Simulation summary

Formula	Space group	System	Method	Remark	Result	measured
MnFe6Co	I4/mmm	neutral Fe vacancy (next to 2 Co, 4 Fe and 2 Mn), 32-atom cell	DFT (PBEsol)	-	density of states within about 0.4 eV of the Fermi level 1.139 states/eV per atom; spin polarisation near the Fermi level 26.91 %; net spin moment of the cell 63.03 μB; largest spin moment on one atom 2.271 μB	-
InSbGeTe4	-	substitutional Ni on the In site in a sheet, 1 in every 4 substituted	DFT (r2SCAN)	-	calculated gap between filled and empty levels 0.000 eV	-
Zr2BN	Cmcm	-	vdW-DF	-	density of states within about 0.2 eV of the Fermi level 0.300 states/eV per atom	-
theta-Al2Cu	I4/mcm	-	DFT (PBEsol)	-	density of states within about 0.4 eV of the Fermi level 0.347 states/eV per atom	-
(100)-oriented Ta6Nb surface	C2/m	5.1 Å thin film	hybrid DFT (HSE06)	-	density of states within about 0.2 eV of the Fermi level 0.856 states/eV per atom	-
Eu2PI	R-3m	(11-20) surface, 6.4 Å film	DFT (r2SCAN)	-	work function 2.64 eV	-
(100)-oriented Cs2CuMnCl6 surface	I4/mmm	10.8 Å thin film	r²SCAN+rVV10	doubtful: it includes the strain energy of another functional's geometry	surface energy 0.30 J/m2	-
Cd2Zn3S4Se	Imm2	-	Stillinger-Weber (force field)	-	volume 22.3 Å³/atom	-
CaRhP	I41md	-	r²SCAN+SOC	doubtful: it includes the strain energy of another functional's geometry	formation energy -1.12 eV/atom	-
CaAu6Zn6	P6/mmm	neutral Zn on the Au site (14-fold site), relative to the pure elements, supercell of 39 atoms	hybrid DFT (HSE06)	doubtful: it includes the strain energy of another functional's geometry	formation energy 0.34 eV	-
ScVO3	Pnma	-	DFT (r2SCAN)	-	lattice constant a 5.459 Å; lattice constant b 7.399 Å; lattice constant c 5.041 Å; density 4.694 g/cm³; mean distance to the nearest neighbour 1.984 Å; shortest distance between two atoms 1.946 Å	a = 5.401, b = 7.501, c = 5.071 Å (295 K, on the paper's own axes)
(100)-oriented SmMnSi surface	P4/nmm	5.9 Å thin film	MACE-MPA-0 (machine-learned potential)	-	surface energy 1.26 J/m2	-
NbSe2	P63/mmc	substitutional Mn on the Nb site (site 2 of 2), 1 in every 12 substituted	vdW-DF-C09	-	density of states within about 0.4 eV of the Fermi level 0.542 states/eV per atom; spin polarisation near the Fermi level -11.09 %; net spin moment of the cell 0.692 μB; largest spin moment on one atom 1.366 μB	-
La3Y2Sn3	P63/mcm	neutral La-site vacancy, 32-atom supercell	hybrid DFT (HSE06)	-	density of states within about 0.4 eV of the Fermi level 0.684 states/eV per atom	-
Nb4ZnSnC2	P-6m2	neutral Sn on the Nb site (site 1 of 2), 32-atom supercell	r²SCAN+D3(BJ)-ATM	-	density of states within about 0.4 eV of the Fermi level 0.490 states/eV per atom	-
(100)-oriented Mg4Bi2N surface	I4/mmm	10.9 Å thin film	DFT (LDA)	-	density of states within about 0.2 eV of the Fermi level 0.386 states/eV per atom	-
CaSiN2	I-42d	substitutional Bi on the Si site, 1 in every 16 substituted	r²SCAN+D3(BJ)-ATM	-	net spin moment of the cell 1 μB; largest spin moment on one atom 0.147 μB	-
Cs2PtF4Cl2	I4/mmm	-	MGGAC	-	mean electron effective mass 1.32 m_e	-
PtPd2Cu	Cmcm	-	EAM (force field)	-	lowest optical phonon at the zone centre (negative if imaginary) 76.06 cm⁻¹	-
BaLa4	I4/mmm	neutral La vacancy (next to 4 Ba and 8 La), 25-atom cell	hybrid DFT (HSE06)	-	density of states within about 0.4 eV of the Fermi level 1.293 states/eV per atom	-
(110)-oriented Fe2Co surface	I4/mmm	9.9 Å thin film	hybrid DFT (HSE06)	doubtful: the cells may be in different spin or electronic states, so their differences needn't come from the stated change	work function 4.71 eV	-
V4MnAl	P4/mmm	substitutional Ti on the vanadium site (next to 4 Al, 1 Mn and 9 V), 1 in every 16 substituted	DFT (r2SCAN)	-	density of states within about 0.4 eV of the Fermi level 1.001 states/eV per atom	-
La4Pt3Ni	Pmm2	substitutional Au on the Ni site, 1 in every 4 substituted	r²SCAN+rVV10	-	substitution energy -1.26 eV	-
(010)-oriented WInO4 surface	Cmmm	3.5 Å thin film	DFT (PBEsol)	-	work function 4.37 eV	-
ZrIr2Zn	Fm-3m	-	DFT (r2SCAN)	-	lattice constant a 6.303 Å	-
SrPt4Ge2	P42/mnm	neutral Sr-site vacancy, relative to the pure elements, supercell of 28 atoms	TM	doubtful: it includes the strain energy of another functional's geometry	formation energy 3.33 eV	-
ScAlN2	R3m	neutral Sc-site vacancy (site 1 of 2), relative to the pure elements, supercell of 32 atoms	DFT (LDA)	doubtful: it includes the strain energy of another functional's geometry	formation energy 10.04 eV	-
reidite (ZrSiO4)	I41/a	substitutional As on the Si site, 1 in every 4 substituted	DD-r²SCANH	-	calculated gap between filled and empty levels 2.821 eV; net spin moment of the cell 1 μB; largest spin moment on one atom 0.195 μB	-
Ca2AgIn	-	(100)-oriented film, parent-cubic {110} orientation, thickness of about 10 Å, with replacement of the outermost calcium by barium	DFT (r2SCAN)	-	work function 2.46 eV	-
ZrCd	P4/nmm	-	DFT (PBEsol)	-	volume 21.0 Å³/atom	-
Cd3ZnSSe3	Pm	In substituting for Cd (site 1 of 3), 1 in 12	DFT (r2SCAN)	-	substitution energy 1.04 eV	-
NaLiCO3	P-62m	Cl substituting for O (5-fold site), 1 in 18	MACE-MPA-0 (machine-learned potential)	-	substitution energy 3.52 eV	-